Computed values

* Ti3Ni3Te2O16 [Cm, monoclinic]: r²SCAN+U (remark: without LO-TO splitting) highest-frequency Γ mode without LO–TO splitting 772 cm-1
* Sc2MnSe2S2 [Cm, monoclinic]: DFT-r2SCAN (remark: without LO-TO splitting) highest-frequency Γ mode without LO–TO splitting 328 cm-1
* AuInSe2 [P42/m]: r²SCAN+rVV10 (remark: without LO-TO splitting) highest-frequency Γ mode without LO–TO splitting 241 cm-1
* Ag2P2O7 [C2/c, monoclinic]: DFT-r2SCAN (remark: without LO-TO splitting) highest-frequency Γ mode without LO–TO splitting 1137 cm-1
* NiGa2O4 [P4122]: r²SCAN+U (remark: without LO-TO splitting) highest-frequency Γ mode without LO–TO splitting 732 cm-1
* tantalum dioxyfluoride [Imma, orthorhombic]: DFT-r2SCAN (remark: has imaginary modes; without LO-TO splitting) highest-frequency Γ mode without LO–TO splitting 1050 cm-1
* AgInS2O8 [C2/m, monoclinic]: DFT-r2SCAN (remark: without LO-TO splitting) highest-frequency Γ mode without LO–TO splitting 1273 cm-1
* Ba2Sc2O5 [Pbam]: DFT-r2SCAN (remark: without LO-TO splitting) highest-frequency Γ mode without LO–TO splitting 725 cm-1
* SnAg3Cl2F6 [C2/m, monoclinic]: DFT-r2SCAN (remark: without LO-TO splitting) highest-frequency Γ mode without LO–TO splitting 553 cm-1
* HgCsAsS3 [P21/c, monoclinic]: r²SCAN+rVV10 (remark: without LO-TO splitting) highest-frequency Γ mode without LO–TO splitting 391 cm-1
* CaHf(AsO4)2 [I-4m2]: DFT-r2SCAN (remark: without LO-TO splitting) highest-frequency Γ mode without LO–TO splitting 920 cm-1
* CuY2RbS4 [Cmcm, orthorhombic]: DFT-r2SCAN (remark: without LO-TO splitting) highest-frequency Γ mode without LO–TO splitting 333 cm-1
* CaSnC2O6 [R-3, rhombohedral]: DFT-r2SCAN (remark: has imaginary modes; without LO-TO splitting) highest-frequency Γ mode without LO–TO splitting 1423 cm-1
* olivine cobalt orthosilicate: r²SCAN+U (remark: without LO-TO splitting) highest-frequency Γ mode without LO–TO splitting 952 cm-1 [expt.: Co2SiO4 (Fd-3m): highest zone-centre phonon = 838 cm⁻¹ (Raman)]
* anticotunnite lithium oxide: DFT-r2SCAN (remark: without LO-TO splitting) highest-frequency Γ mode without LO–TO splitting 687 cm-1 [expt.: Li2O (antifluorite, Fm-3m): highest zone-centre phonon = 520 cm⁻¹ (powder, Raman spectroscopy)]
* thiospinel Zr2CuS4: DFT-r2SCAN (remark: without LO-TO splitting) highest-frequency Γ mode without LO–TO splitting 376 cm-1
* ScNiSi [Pnma]: DFT-r2SCAN (remark: without LO-TO splitting) highest-frequency Γ mode without LO–TO splitting 394 cm-1
* AlZnPSe [R3m, rhombohedral]: DFT-r2SCAN (remark: without LO-TO splitting) highest-frequency Γ mode without LO–TO splitting 436 cm-1
* Fe2CeSi2 [I4/mmm, tetragonal]: DFT-r2SCAN (remark: without LO-TO splitting) highest-frequency Γ mode without LO–TO splitting 357 cm-1
* ZnH2C4O4 [C2/c]: DFT-r2SCAN (remark: without LO-TO splitting) highest-frequency Γ mode without LO–TO splitting 3201 cm-1
* W5N6 [P63/mcm, hexagonal]: DFT-r2SCAN (remark: without LO-TO splitting) highest-frequency Γ mode without LO–TO splitting 713 cm-1
* InTe2 [C2/m, monoclinic]: r²SCAN+rVV10 (remark: has imaginary modes; without LO-TO splitting) highest-frequency Γ mode without LO–TO splitting 176 cm-1
* Ca2GeSiN4 [I-4]: DFT-r2SCAN (remark: without LO-TO splitting) highest-frequency Γ mode without LO–TO splitting 855 cm-1
* NBBF [C2, monoclinic]: DFT-r2SCAN (remark: has imaginary modes; without LO-TO splitting) highest-frequency Γ mode without LO–TO splitting 1424 cm-1